Computed values

crystal	space group	system	theory	remark	highest-frequency Γ mode without LO–TO splitting [1/cm]	experimental value
CdWN₂	P6₃mc, #186	same cell size and shape as ZnWN₂	GGA-PBEsol	without LO-TO splitting	985	-
Rb₂PbCd₂Se₄	C2/m, #12	-	GGA-PBEsol	without LO-TO splitting	198	-
Sc₂In₂O	R3̄m, #166	-	GGA-PBEsol	without LO-TO splitting	435	-
Ti₃Fe₂Zn	P4/mmm, #123	-	GGA-PBEsol	without LO-TO splitting	348	-
Cs₃AgTe	P6₃/m, #176	uniaxial strain ∥ [0001]: -0.5%	r²SCAN	without LO-TO splitting	146	-
SnCGeSi₅	Pmm2, #25	-	r²SCAN	without LO-TO splitting	670	-
YZrTaO₆	P4₂nm, #102	-	r²SCAN	without LO-TO splitting	821	-
ordered Si₀.₅Sn₀.₂₅Ge₀.₂₅	Cc, #9	uniaxial [001] strain of +2%, laterally clamped	HSE	without LO-TO splitting	474	-
Cu₃AgCl₄	I4̄2m, #121	(001) biaxial strain, ε = +0.8%	HSEsol	without LO-TO splitting	244	-
B1 InP	-	(110) biaxial strain, ε = -0.5%	HSE	without LO-TO splitting	165	unstrained InP (zinc blende (B3), F-43m): highest zone-centre phonon = 306.9 cm⁻¹ (confocal micro-Raman)
InAl₆P₆As	R3m, #160	same cell size and shape as GaAl₆P₆As	GGA-PBEsol	without LO-TO splitting	487	-
SiTeS4	P2/m	-	rev-vdW-DF2	without LO-TO splitting	421	-
InSbO3	R3m	at 6 GPa	r²SCAN	without LO-TO splitting	727	-
hcp Al	P63/mmc	-0.8% uniaxial strain along [0001]	HSE	without LO-TO splitting	316	-
Sc₂NiAl	Pmm2, #25	-	PET-OMat-S (machine-learned potential)	without LO-TO splitting	352	-
As4S3O	P1	-1.5% biaxial strain in the (001) plane	rVV10	without LO-TO splitting	483	-
CsAcSeTe	R3m, #160	-	PET-OMat-S (machine-learned potential)	without LO-TO splitting	125	-
TaSnS₃Te	P3m1, #156	-	HSE06+D3(BJ)	without LO-TO splitting	404	-
EuMn₂P₂	P3̄m1, #164	-	HSE	doubtful; without LO-TO splitting	273	-
Zr₅Al	Cmmm, #65	same cell size and shape as Zr₅In	PET-OMat-S (machine-learned potential)	without LO-TO splitting	218	-
GaN	P4₂/mnm, #136	P = 12 GPa	r²SCAN	without LO-TO splitting	806	GaN (F-43m) at ambient pressure: highest zone-centre phonon = 552 cm⁻¹
Ba2Co2RhAuB4	C222	-	GGA-PBEsol	without LO-TO splitting	712	-
HP1-SiS2	P21/c	-	DFT-LDA	without LO-TO splitting	592	SiS2 (bulk chain structure of edge-sharing tetrahedra, Ibam): highest zone-centre phonon = 630 cm⁻¹ (Raman)
omega-phase Ti	-	uniaxial strain ∥ [0001]: +1.5%	MEAM (force field)	without LO-TO splitting	255	-